First-principles data

We ran r²SCAN+rVV10 on Hf2 S1 Se5 Zr1 (P3m1, no. 156) (under an applied pressure of 1 GPa) and found that its atomic volume is 24.2 A^3/atom.
We ran PBEsol on ordered Cd0.5Zn0.5S0.25Te0.5Se0.25 (Pm, no. 6) and found that its atomic volume is 27.1 A^3/atom.
We ran PBEsol on Si5 Zn3 (R-3m, no. 166) and found that its atomic volume is 15.5 A^3/atom.
When BaMgIn3 (I-4m2) is calculated with r2SCAN, the atomic volume is 29.5 A^3/atom.
We ran MACE-MPA-0 (machine-learned potential) on Ge2 Si4 Ti2 V1 (C222, no. 21) and found that its atomic volume is 14.2 A^3/atom.
When Br1 F2 K1 (P63/mmc, no. 194) is calculated with LDA, the atomic volume is 21.7 A^3/atom.
When Pt2 W1 (I4/mmm, no. 139) is calculated with LDA, the atomic volume is 15.1 A^3/atom.
When C3 In2 N6 (C2/m, no. 12) is calculated with HSE06, the atomic volume is 11.7 A^3/atom.
We ran optPBE-vdW on Br1 P1 Zn2 (I-42d, no. 122) and found that its atomic volume is 24.7 A^3/atom.
When Ba5Te3SSe (Cm) is calculated with r²SCAN+D3(BJ)-ATM, the atomic volume is 39.6 A^3/atom.
We ran PBEsol on ordered Hg0.4Mg0.6S0.8Se0.2 (R3m, no. 160) and found that its atomic volume is 24.3 A^3/atom.
We ran r2SCAN on As1 Pd1 Sr1 (Cmcm, no. 63) and found that its atomic volume is 23.7 A^3/atom.
When Al4 C1 N2 O1 (I-42m, no. 121) (under an applied pressure of 3 GPa) is calculated with TM, the atomic volume is 10.6 A^3/atom.
When I6 La1 Rb3 (C2/m, no. 12) is calculated with SevenNet-0 (machine-learned potential), the atomic volume is 54.6 A^3/atom.
We ran rVV10 on Re1 S3 Te1 V1 (P3m1, no. 156) and found that its atomic volume is 19.2 A^3/atom.
We ran HSE06 on Zr2InAl (P4/mmm) (+0.5% biaxial strain in the (100) plane) and found that its atomic volume is 20.7 A^3/atom.
We ran PET-MAD-S 1.6 (machine-learned potential) on Au1 Cd1 Ni2 (P4/mmm, no. 123) (uniaxial strain ∥ [100]: +0.5%) and found that its atomic volume is 14.2 A^3/atom.
In the lab, AlAs (F-43m) shows a volume of 22.67 Å³/atom (diffraction). We ran rev-vdW-DF2 on NaCl-type aluminium arsenide and found that its atomic volume is 18.6 A^3/atom.
When RbKO (F-43m) is calculated with SevenNet-0 (machine-learned potential), the atomic volume is 24.5 A^3/atom.
When I1 In1 O6 Ra1 (P312, no. 149) is calculated with HSE06, the atomic volume is 16.7 A^3/atom.
We ran LDA on Au1 Sb1 Sn2 (R-3m, no. 166) and found that its atomic volume is 24.6 A^3/atom.
We ran PBEsol on AgInGa4S4Se4 (P-42m) and found that its atomic volume is 23.4 A^3/atom.
When S4 Se3 Zn7 (R3m, no. 160) is calculated with r²SCAN+D4, the atomic volume is 20.7 A^3/atom.
We ran r2SCAN on Mo1 N2 Zn1 (P63/mmc, no. 194) (under biaxial strain of +1.5% in the (10-10) plane) and found that its atomic volume is 10.0 A^3/atom.
We ran r2SCAN on Nb1 V1 W1 (P-3m1, no. 164) and found that its atomic volume is 15.7 A^3/atom.
When B1 Cu3 La1 (Pm-3m, no. 221) is calculated with PBEsol, the atomic volume is 14.8 A^3/atom.
When LaZrZnCd (I4/mmm) is calculated with HSE06, the atomic volume is 24.0 A^3/atom.
We ran PBEsol on Heusler TiCo2Al (Fm-3m, no. 225) (under biaxial strain of +3.6% in the (001) plane) and found that its atomic volume is 12.4 A^3/atom.
We ran MACE-MPA-0 (machine-learned potential) on O4 Sn3 Sr1 (P-62c, no. 190) and found that its atomic volume is 19.0 A^3/atom.
When Cu2 Pt3 (R-3m, no. 166) (under an applied pressure of 8 GPa) is calculated with PBEsol, the atomic volume is 13.3 A^3/atom.
We ran r²SCAN+rVV10 on HfCoGe2 (P4/nmm) (+4.5% biaxial strain in the (110) plane) and found that its atomic volume is 16.5 A^3/atom.
When ordered Zr2Sn0.75Ge0.25 (I4mm, no. 107) is calculated with PET-OMat-S (machine-learned potential), the atomic volume is 22.4 A^3/atom.